Computed values

- La4Zn4Al3In (space group Pm), -0.75% uniaxial strain along [100]: CHGNet 0.3.0 (machine-learned potential) volume 23.9 Å³/atom
- MgIrAgIn (space group No. 131): MACE-MPA-0 (machine-learned potential) energy relative to the F-43m order 10.91 meV/atom
- MgCuSb (space group P63/mmc): PET-MAD-S 1.6 (machine-learned potential) volume 20.5 Å³/atom [measured: MgCuSb (F-43m): volume = 19.55 Å³/atom (diffraction)]
- LaFeO3 (space group No. 74), -1.6% biaxial strain in the (001) plane: DFT-r2SCAN magnetic moment 0.96 μB/atom [measured: unstrained LaFeO3 (orthorhombic perovskite, Pnma): saturation moment per atom = 0.0088 μB (single crystal, in a saturating field, weak ferromagnetic moment of canted antiferromagnet)]
- Ag2CoSnS4 (space group No. 82), -1% biaxial strain in the (001) plane: r²SCAN+rVV10 largest spin moment on one atom 2.344 μB
- GeS2 (space group P42/nmc), +2% uniaxial strain along [001]: GLLB-SC calculated smallest direct gap 2.669 eV
- Pd2Cu5 (space group C2/c): vdW-DF2 density of states within about 0.4 eV of the Fermi level 0.303 states/eV per atom
- MgAuB4 (space group No. 191): DFT (LDA) volume 9.6 Å³/atom
- Mo3Co2NiSi3 (space group P3m1), +1% uniaxial strain along [1-100]: DFT-PBEsol volume 14.0 Å³/atom
- TiTaCo3Ag (space group No. 160): DFT-r2SCAN formation energy 0.10 eV/atom
- SrZn5Te6 (space group No. 12): DFT-HSE06 (remark: doubtful: it includes the strain energy of another functional's geometry) formation energy -0.52 eV/atom
- InAlS2Se (space group No. 36), +3% biaxial strain in the (010) plane, other dimensions held: HSE06+D3 mean distance to the nearest neighbour 2.357 Å, shortest distance from Al to its first shell of neighbours 2.241 Å, longest distance from Al to its first shell of neighbours 2.437 Å
- PbLa2O4 (space group No. 63): DFT-PBEsol formation energy -2.71 eV/atom
- ZnAl2GeO6 (space group No. 146): DFT-PBEsol bulk modulus 218 GPa
- Hf2Ti2IrCu (space group No. 123), -3.6% biaxial strain in the (001) plane: DFT-HSE06 density of states within about 0.2 eV of the Fermi level 0.397 states/eV per atom
- TiCuAg (space group No. 191): TM (remark: doubtful: it includes the strain energy of another functional's geometry) formation energy 0.07 eV/atom
- Na2TeO4 (space group I4/mmm): DFT-PBEsol elastic Debye temperature 466.7 K
- Ti2CoPd2Si4 (space group No. 164), +0.8% uniaxial strain along [11-20]: DFT-HSE06 volume 15.3 Å³/atom
- A15 Ti3Sb, -2.4% biaxial strain in the (001) plane, other dimensions held: revTPSS density of states within about 0.2 eV of the Fermi level 1.588 states/eV per atom
- LaIr2Ga2 (space group I4/mmm): rev-vdW-DF2 formation energy -0.66 eV/atom
- C20H14N2O8 (space group No. 2), at 2 GPa: r²SCAN+D3(BJ) (remark: doubtful: two programs disagree under rVV10) shortest distance from O to its first shell of neighbours 1.034 Å
- Ta2NbS4 (space group No. 6): DFT-PBEsol formation energy -1.17 eV/atom
- MgHfN2 (space group No. 156), -1% biaxial strain in the (11-20) plane: PET-MAD-S 1.6 (machine-learned potential) energy relative to the unstrained cell 3.035 meV/atom, mean in-plane stress, positive in tension -3.967 GPa
- CdZn4SSe4 (space group No. 119): Stillinger-Weber (force field) bulk modulus 67 GPa